When Pd₅PtSc₄ (space group No. 12) is calculated with r²SCAN, the elastic constant (C46) is -10.0 GPa. When Au₄Ca₃Si₂ (space group No. 12) is calculated with r²SCAN, the elastic constant (C11) is 106 GPa, the elastic constant (C12) is 56.5 GPa, the elastic constant (C13) is 49.4 GPa, the elastic constant (C22) is 158 GPa, the elastic constant (C23) is 61.2 GPa and the elastic constant (C33) is 106 GPa. When Ni₂Sc₃Si₃ (space group No. 63) is calculated with r²SCAN, the elastic constant (C44) is 90.0 GPa, the elastic constant (C55) is 84.2 GPa and the elastic constant (C66) is 81.9 GPa. We ran r²SCAN on Pt₂SrY (space group No. 31) and found that its elastic constant (C11) is 114 GPa, its elastic constant (C12) is 64.5 GPa, its elastic constant (C13) is 72.1 GPa, its elastic constant (C22) is 106 GPa, its elastic constant (C23) is 49.5 GPa and its elastic constant (C33) is 125 GPa. When AlO₆WY (space group No. 163) is calculated with r²SCAN, the elastic constant (C11) is 330 GPa, the elastic constant (C12) is 140 GPa, the elastic constant (C13) is 108 GPa, the elastic constant (C33) is 213 GPa, the elastic constant (C44) is 80.7 GPa and the elastic constant (C15) is 30.1 GPa. When Ca₃F₂Pb (space group No. 63) is calculated with r²SCAN, the elastic constant (C44) is 29.7 GPa, the elastic constant (C55) is 36.9 GPa and the elastic constant (C66) is 24.3 GPa. We ran r²SCAN on C40 VSi2 (space group P6422) and found that its elastic constant (C11) is 403 GPa, its elastic constant (C12) is 57.3 GPa, its elastic constant (C13) is 78.2 GPa, its elastic constant (C33) is 466 GPa and its elastic constant (C44) is 146 GPa. When VSi2 (P6422) is measured, the C11 is 357.8 GPa (experimental value quoted from Chu et al. 1996), the C12 is 50.6 GPa (experimental value quoted from Chu et al. 1996), the C13 is 68.1 GPa (experimental value quoted from Chu et al. 1996), the C33 is 422.3 GPa (experimental value quoted from Chu et al. 1996) and the C44 is 135.7 GPa (experimental value quoted from Chu et al. 1996). When Mo₂Nb₃ (space group No. 139) is calculated with r²SCAN, the elastic constant (C11) is 374 GPa, the elastic constant (C12) is 129 GPa, the elastic constant (C13) is 138 GPa, the elastic constant (C33) is 356 GPa, the elastic constant (C44) is 42.4 GPa and the elastic constant (C66) is 40.7 GPa.